Simulation summary

YAg2B2C (I4/mmm)
functional: PET-OMat-S (machine-learned potential)
volume: 13.8 Å³/atom

1T-HfSe2 (P-3m1, #164), (0001) biaxial strain, ε = +3%
functional: rev-vdW-DF2
lowest optical phonon at the zone centre (negative if imaginary): 91.27 cm⁻¹

WMoN2Cl2 (P-6m2, #187)
functional: PBE+D3(BJ)
energy of formation: 0.10 eV/atom

MgZn2S2Se (Imm2, #44)
functional: DFT-PBEsol
lowest optical phonon at the zone centre (negative if imaginary): 72.92 cm⁻¹
mean electronic relative permittivity: 5.662
long-wavelength refractive index (mean over directions): 2.380

AlBAsSb (R3m)
functional: DFT-PBEsol
hole mass (harmonic mean over directions): 0.216 m_e

WVO4 (Cmmm, #65)
functional: MACE-MPA-0 (machine-learned potential)
remark: doubtful: it relaxed to a cell whose proportions differ from the given one's by over 8%
bulk modulus: 186 GPa

Sc2Ge2Te5 (P-3m1)
functional: rev-vdW-DF2
lattice constant a: 4.169 Å
lattice constant c: 17.07 Å
density: 5.645 g/cm³
mean distance to the nearest neighbour: 2.916 Å
shortest distance from Te to its first shell of neighbours: 2.843 Å
longest distance from Te to its first shell of neighbours: 3.064 Å

Ni5SiAs3 (C2/c, #15)
functional: DFT-PBE
volume: 13.7 Å³/atom

TiSiC2 (P3m1, #156), (0001) biaxial strain, ε = +2%
functional: DFT-r2SCAN
remark: doubtful
mean electron mass: 0.91 m_e

cubic CoPb2TeO6
functional: DFT-PBE
remark: not the ground state
net moment: 0.30 μB/atom

ZrPtSi (F-43m, #216), lattice fixed to that of TiPtSi
functional: DFT-PBEsol
theoretical smallest direct gap: 1.897 eV

YLuAl2O6 (P-3m1)
functional: revPBE
mean electron mass: 0.39 m_e

cubic BaCl2 (Fm-3m, #225)
functional: TPSS
remark: doubtful: it includes the strain energy of another functional's geometry
energy relative to the Pnma structure: -28.65 meV/atom

B20 FeSi, (111) biaxial strain, ε = +1%
functional: DFT-PBE
remark: doubtful: the gap is so narrow that the bands may be crossed or inverted
theoretical smallest direct gap: 0.154 eV
measured: unstrained FeSi (cubic FeSi (B20), P213): smallest direct gap 0.07 eV (single crystal, 7 K, spectroscopic ellipsometry)

Ni3Au3Sn2 (Pm, #6)
functional: DFT-PBEsol
shortest distance from Sn to its first shell of neighbours: 2.542 Å
longest distance from Sn to its first shell of neighbours: 3.130 Å

MnCoTe2 (Pmma), -3% biaxial strain in the (001) plane
functional: DFT-PBEsol
net moment: 0.52 μB/atom